Calculated properties

SevenNet-0 (machine-learned potential) run on hcp Rh finished: V/N = 14 Å³ per atom; vs experiment: Rh (Fm-3m): volume = 13.75 Å³/atom (diffraction)